Calculated properties

formula; symmetry; case; theory; calculated smallest valence-to-conduction band gap at the same k-point [eV]; experiment
Al3P2As; No. 156; [1-100]–[11-20] shear strain: +2.25%; PBE0; 3.983; -
orthorhombic ZnGeN2; -; -; HSE06@PBE; 2.990; band gap = 3.4 eV (beta-NaFeO2-type orthorhombic, powder, UV-vis diffuse reflectance)
ordered W0.5Mo0.5O3; No. 38; at a pressure of 3 GPa; DFT (PBEsol); 1.360; -
ordered AlP0.5As0.5; No. 115; -; GW (G₀W₀@PBEsol); 2.045; -